defect stannite ZnGa2Se4 (I-42m): calculated and measured properties

Band gap. Calculations give 1.60 eV with r2SCAN meta-GGA, 1.64 eV with r²SCAN+D3(BJ)-ATM, 1.01 eV with WC, 2.37 eV with DD-RSH-CAM with spin-orbit coupling, 1.07 eV with PBEsol+D3, 6.59 eV with LC-ωPBE, 2.36 eV with MGGAC, 2.09 eV with HSE06 hybrid DFT, 2.07 eV with HSEsol, 0.95 eV with DFT-LDA, 2.35 eV with TASK, 1.05 eV with DFT (PBEsol), 1.61 eV with r²SCAN+rVV10 and 1.00 eV with DFT (PBE). Measurements give 2.44 eV (defective stannite, single crystal, 0 K, temperature-dependent optical absorption).

Bulk modulus. Calculations give 50 GPa with r²SCAN+rVV10 and 46 GPa with r2SCAN meta-GGA. Measurements give 47 GPa (defect stannite, powder, 300 K, high-pressure X-ray diffraction).